Calculated properties

Q: What does PBE+D3(BJ) give for In2NAs (Pmn21) (+3.6% biaxial strain in the (001) plane)?
A: The computed band gap is 0.0 eV.

Q: What does WC give for ZnCdSiO4 (No. 26) (pressure: 4 GPa)?
A: The computed band gap is 1.8 eV.

Task: estimate the HSE06@PBE result for germanium nitride (No. 220).
Answer: computed band gap 2.8 eV

Q: What does TPSS give for PtVSSe3 (No. 156)?
A: The computed band gap is 0.0 eV.

Task: estimate the DFT (PBEsol) result for TaVO4 (No. 30).
Answer: computed band gap 0.0 eV

Task: estimate the optB88-vdW result for Al3In3N2As4 (No. 156) (pressure: 0.5 GPa).
Answer: computed band gap 0.0 eV

Experimentally, ScN (Fm-3m) has a band gap of 0.9 eV.
Task: estimate the DFT-LDA result for layered hexagonal scandium nitride.
Answer: computed band gap 0.2 eV

Task: estimate the DFT (PBEsol) result for Ba2PSbS6 (No. 225).
Answer: computed band gap 0.0 eV

Task: estimate the rev-vdW-DF2 result for NaLaBiI (P4/mmm) (remark: doubtful: the gap is so narrow that the bands may be crossed or inverted).
Answer: computed band gap 0.1 eV

Task: estimate the DFT (PBE) result for an ultrathin sheet of TaSbBr.
Answer: computed band gap 0.0 eV

In experiments on MoWS2Se2 (alloy, P63/mmc), the optical gap is 1.74 eV (nanostructure, UV-Vis absorbance).
Q: What does r²SCAN+rVV10 give for MoWS2Se2 (No. 156) ((0001) biaxial strain, ε = +1.5%)?
A: The computed band gap is 0.7 eV.

When Ti2O3 (R-3c) is measured, the band gap is 0.1 eV (corundum, approximate, low-temperature insulating phase).
Q: What does HSE03 give for titanium(III) oxide (No. 167)?
A: The computed band gap is 0.0 eV.